Bi2O3 (space group Fd-3m), -0.5% biaxial strain in the (111) plane
functional: PET-OMAD-S+D3(BJ) (machine-learned potential)
mean atomic volume: 16 Å³/atom
measured: unstrained Bi2O3 (P-421c): volume 16.88 Å³/atom (diffraction)

GaIn3O6 (space group #146), (0001)-plane biaxial strain: -1%
functional: GGA-PBEsol
mean atomic volume: 12 Å³/atom